Simulation summary

cubic ordered BaZr<sub>0.5</sub>Ti<sub>0.5</sub>O<sub>3</sub> (space group Fm-3m) was studied in HSE06, where its calculated band gap equals 3.90 eV. When BaZr0.5Ti0.5O3 (alloy, Pm-3m) is measured, the band gap is 3.3 eV (diffuse reflectance).